## strontium tin sulfide SrSn2S3 (P-3m1)
WC results
theoretical smallest valence-to-conduction band gap at the same k-point: 0.473 eV

## MgZn3O4 (I-42m)
GW (G₀W₀@HSE06) results
theoretical smallest valence-to-conduction band gap at the same k-point: 3.813 eV
experiment: MgZn3O4 (alloy, P63mc): band gap = 3.83 eV (film, optical absorption)

## lanthanum gallium indium oxide LaGaIn2O6 (R-3)
QSGW results
theoretical smallest valence-to-conduction band gap at the same k-point: 5.298 eV

## rock-salt PbSe (Fm-3m), at 6 GPa
HSE06 results
theoretical smallest valence-to-conduction band gap at the same k-point: 0.380 eV
experiment: PbSe (rocksalt, Fm-3m) at ambient pressure: smallest direct gap = 0.29 eV (300 K, direct)

## B5PAsSb3 (R3m), ε_biax = +0.75% in the (10-10) plane
HSE06 results
theoretical smallest valence-to-conduction band gap at the same k-point: 1.718 eV
total energy per atom referenced to zero strain: 1.698 meV atom⁻¹
average of the two in-plane principal stresses (tension taken as positive): 2.276 GPa

## CsHF (C2/m), at 3 GPa
TPSS results
theoretical smallest valence-to-conduction band gap at the same k-point: 6.082 eV

## strontium titanium niobium oxide SrTiNb2O8 (C2/m)
HSE06 results
theoretical smallest valence-to-conduction band gap at the same k-point: 4.557 eV

## cesium bromide CsBr3 (P-1)
evGW0@r2SCAN results
theoretical smallest valence-to-conduction band gap at the same k-point: 4.623 eV

## ordered In0.75Al0.25As0.75Sb0.25 (Pmm2), at 0.5 GPa
mBJ results
theoretical smallest valence-to-conduction band gap at the same k-point: 0.610 eV

## MgLa2TiO6 (C2/m), +2.4% uniaxial strain along [001]
HSE06 results
theoretical smallest valence-to-conduction band gap at the same k-point: 4.892 eV

## TlSbF6 (R-3m), +4.5% shear deformation between [1-100] and [11-20]
DD-RSH-CAM results
theoretical smallest valence-to-conduction band gap at the same k-point: 8.127 eV

## ordered BeS0.5Se0.5 (I-42d)
HSE06 results
theoretical smallest valence-to-conduction band gap at the same k-point: 3.719 eV

## YBS3 (C2/m), ε_biax = +0.75% in the (001) plane
vdW-DF2 results
theoretical smallest valence-to-conduction band gap at the same k-point: 1.960 eV

## Si2CN4 (Aea2), +2.25% shear strain between [001] and [100]
TASK results
theoretical smallest valence-to-conduction band gap at the same k-point: 5.777 eV

## InAlSb2 (P-4m2), -0.8% biaxial strain in the (001) plane
DD-RSH-CAM results
theoretical smallest valence-to-conduction band gap at the same k-point: 1.118 eV

## LuSH (P63/mmc)
rev-vdW-DF2+U results
theoretical smallest valence-to-conduction band gap at the same k-point: 1.881 eV

## bridgmanite (MgSiO3) (Pnma)
r2SCAN0+SOC results
theoretical smallest valence-to-conduction band gap at the same k-point: 9.825 eV
experiment: MgSiO3 (enstatite, Pbca): band gap = 8.8 eV (300 K, normal-incidence specular reflectance)

## Y3Si2N3O4 (I-4m2), in the La3Si2N3O4 lattice
HISS+SOC results
theoretical smallest valence-to-conduction band gap at the same k-point: 3.865 eV

## Mg2Zn2S3Te (R3m)
r2SCAN+rVV10 results
theoretical smallest valence-to-conduction band gap at the same k-point: 0.743 eV

## KPtO6I (P312)
evGW@r2SCAN results
theoretical smallest valence-to-conduction band gap at the same k-point: 5.183 eV

## Ca2NH (R3m)
DD-RSH-CAM results
theoretical smallest valence-to-conduction band gap at the same k-point: 3.609 eV

## Cs3Rb2LiSb2 (R-3m)
HISS results
theoretical smallest valence-to-conduction band gap at the same k-point: 1.857 eV

## ordered Si0.5Sn0.5 (I2_12_12_1)
HSE12 results
theoretical smallest valence-to-conduction band gap at the same k-point: 0.967 eV

## HfSnS3Se (Pm)
evGW@r2SCAN results
theoretical smallest valence-to-conduction band gap at the same k-point: 2.091 eV